Calculated properties

- BiLa$_6$Se$_8$ (#225): PET-OMat-S (machine-learned potential) V/N 30.0 A^3/atom
- Fe$_2$NiZr$_3$ (#139): PBEsol DOS within ~0.4 eV of E$_F$ 0.848 states/eV per atom, near-E$_F$ spin polarization 3.83 %, highest spin magnetic moment among all atomic sites 0.197 μ_B
- Bi$_2$PbS$_4$ (#166): r2SCAN+rVV10 V/N 26.2 A^3/atom; vs measured: Bi2PbS4 (Pnma): volume = 25.03 Å³/atom (diffraction)
- AlGe$_2$Mo$_2$Pd$_3$W (#6): SevenNet-0 (machine-learned potential) lowest q = 0 optical phonon frequency ν$_{opt}$ (minus sign if imaginary) 38.19 cm⁻¹
- IrV$_9$ (#12): vdW-DF-C09 DOS within ~0.2 eV of E$_F$ 1.148 states/eV per atom
- Ba2FePbF6 (P4/mmm), on the lattice of Ba2FePbO6: PBEsol net spin moment 0.26 μ_B/atom
- InScSeTe$_2$ (#166), R$\bar{3}$m ordered phase, 33% dissimilar pairs: r2SCAN+D3(BJ) V/N 28.9 A^3/atom
- AgSe$_2$Y (#12): SCAN+rVV10 (remark: doubtful) electron effective mass m* 0.85 m_0
- C8H6O2 (P21/c): optB88-vdW electron effective mass m* 3.27 m_0
- MnO$_6$Pb$_2$W (#14): r2SCAN (remark: not the ground state) enthalpy of formation -1.88 eV per atom
- PbHfSiO5 (C2/c), -0.75% biaxial strain in the (100) plane: MACE-MPA-0 (machine-learned potential) V/N 13.9 A^3/atom
- C4H5N3O5 (P-1), at 1 GPa: HISS (remark: doubtful) m$_h$* (harmonic average over directions) 2.843 m_0
- InN$_2$Ti$_6$Tl (#123): r2SCAN reflectivity R(λ = 589 nm) 52.18 %, n(589 nm) 4.298, n(193 nm) 1.367, extinction coefficient k at 193 nm 2.342
- ZrOs2Sn (Fm-3m): r2SCAN m$_h$* (harmonic average over directions) 0.156 m_0, G$_{Hill}$ 121.0 GPa, Hill Young's modulus E$_H$ 309.8 GPa, second-order elastic constant C$_{11}$ 386.6 GPa, second-order elastic constant C$_{12}$ 159.9 GPa
- ordered Ga$_{0.5}$Al$_{0.5}$P$_{0.75}$Sb$_{0.25}$ (#160): MS-B86bl m$_h$* (harmonic average over directions) 0.271 m_0
- Co$_4$Mo$_3$Sn$_2$ (#164): PBEsol V/N 14.0 A^3/atom
- SeSiTa$_2$Te (#156), uniaxial strain ∥ [1$\bar{1}$00]: -2%: r2SCAN+D3(BJ) DOS within ~0.2 eV of E$_F$ 0.249 states/eV per atom, energy relative to the unstrained structure 3.936 meV/atom, tension-positive uniaxial stress -2.982 GPa
- Al$_5$HfNi$_2$ (#139): SG4 DOS within ~0.2 eV of E$_F$ 0.305 states/eV per atom
- AgCo (#166), -0.8% (0001) biaxial strain: PBEsol energy relative to the unstrained structure 1.994 meV/atom, mean in-plane stress (negative in compression) -2.829 GPa
- Al$_3$CoPtRh$_3$ (#99): MACE-MPA-0 (machine-learned potential) K$_0$ 203 GPa
- Al$_6$NiRh$_3$ (#38): vdW-DF-C09 DOS within ~0.2 eV of E$_F$ 0.444 states/eV per atom
- C$_6$H$_6$IN (#11): HSE06+D3 calculated E$_g$ 4.65 eV
- CdMnSe$_2$ (#8), +1.6% (001) biaxial strain: PBEsol net spin moment 0.00 μ_B/atom
- Mg2Pb2S2TeSe (Pm, no. 6): mTASK (remark: doubtful) electron effective mass m* 0.21 m_0
- Hg$_3$PbSSe$_3$ (#156): r2SCAN electron effective mass m* 0.08 m_0
- Ag$_2$GaO$_4$V (#12): vdW-DF2 DOS within ~0.4 eV of E$_F$ 0.360 states/eV per atom, highest spin magnetic moment among all atomic sites 1.532 μ_B
- Cu$_6$TaTe$_8$V (#115): r2SCAN enthalpy of formation -0.32 eV per atom
- MoN$_6$TiZr$_4$ (#38): r2SCAN DOS within ~0.4 eV of E$_F$ 0.400 states/eV per atom
- Ni$_3$PdPt$_4$ (#139): PBEsol+DMFT largest local d moment surviving at long times in the paramagnet 0.399 μ_B, maximum short-time (τ = 0) d-shell moment 1.073 μ_B, ratio of the quasiparticle effective mass to the band mass 1.573
- NbW3Mo (Fmm2), +3% uniaxial strain along [010], other dimensions held: PBEsol DOS within ~0.2 eV of E$_F$ 0.462 states/eV per atom, tension-positive uniaxial stress 12.14 GPa
- ordered Zn$_{0.6}$Hg$_{0.4}$S$_{0.8}$Te$_{0.2}$ (#44), -1.6% (001) biaxial strain: PBEsol DOS within ~0.2 eV of E$_F$ 0.037 states/eV per atom, energy relative to the unstrained structure 2.595 meV/atom, mean in-plane stress (negative in compression) -1.072 GPa
- beta-tridymite O$_2$Si, [11$\bar{2}$0], [0001] shear strain component = +1.5%: SevenNet-l3i5 (machine-learned potential) energy relative to the unstrained structure 0.551 meV/atom, tangential stress 0.681 GPa